Computed values

LAK predicts that NaCl-type SeY (-0.8% uniaxial strain along [001]) has an atomic volume of 25 A^3/atom. Experiment gives unstrained SeY (Fm-3m) a volume of 23.76 Å³/atom (diffraction).
PET-OMat-S (machine-learned potential) predicts that Fe3Sn (Pm-3n) has an atomic volume of 14 A^3/atom. Experimentally, Fe3Sn (P63/mmc) has a volume of 13.98 Å³/atom (diffraction).
PET-OMat-S (machine-learned potential) predicts that Eu3SnZnTe5 (R3m) (at 2 GPa) has an atomic volume of 31 A^3/atom.
LDA gives SSe2Sn4Te (P4/mmm) an atomic volume of 26 A^3/atom.
r2SCAN gives Zr4GaCdC2 (P-6m2) an atomic volume of 18 A^3/atom.
PBEsol gives BCGa2Nb4 (P-3m1) an atomic volume of 14 A^3/atom.
r2SCAN predicts that Sc5GaTe4 (I4/m) (at 1 GPa) has an atomic volume of 25 A^3/atom.
SevenNet-0 (machine-learned potential) predicts that Na2Sb2Th (P-3m1) has an atomic volume of 32 A^3/atom.
r2SCAN predicts that Ge7Y3 (Cmmm) has an atomic volume of 21 A^3/atom.
HSE06 gives Bi2OYb4 (I4/mmm) an atomic volume of 25 A^3/atom.
PBEsol gives Nb11Ta (Cmmm) an atomic volume of 18 A^3/atom.
r²SCAN+SOC gives YPo (Fm-3m) an atomic volume of 32 A^3/atom. Measurements on it find a volume of 30.53 Å³/atom (diffraction).
PBEsol gives CrPt6Tl (P4/mmm) an atomic volume of 15 A^3/atom.
r2SCAN gives AsSb2SeY4 (P2/m) an atomic volume of 27 A^3/atom.
SevenNet-l3i5 (machine-learned potential) predicts that Al6Rh5Ru (Cmmm) has an atomic volume of 14 A^3/atom.
r2SCAN gives NiPb3Sr (I4mm) an atomic volume of 27 A^3/atom.
r2SCAN gives MnN2W (P6_3/mmc) (remark: doubtful) an atomic volume of 10 A^3/atom.
PET-OMat-S (machine-learned potential) gives C2Fe2Sm (I4/mmm) an atomic volume of 12 A^3/atom.
LDA gives MoPdTaTi (P4mm) an atomic volume of 15 A^3/atom.
PBEsol gives CoNb2Ru5Ta2 (C2/m) (remark: doubtful: it relaxed to a cell whose proportions differ from the given one's by over 8%) an atomic volume of 15 A^3/atom.
EAM (force field) gives TaW8 (I4/mmm) an atomic volume of 16 A^3/atom.
PBEsol gives AgSr5 (P4/mmm) (-1% biaxial strain in the (100) plane) an atomic volume of 43 A^3/atom.
r2SCAN gives As4Pb2SiSn (I-4) an atomic volume of 28 A^3/atom.
rigid-ion Morse (force field) gives wadsleyite (Mg2O4Si) (+2.4% biaxial strain in the (001) plane) an atomic volume of 10 A^3/atom. In the lab, unstrained Mg2O4Si (Imma) shows a volume of 9.61 Å³/atom (diffraction).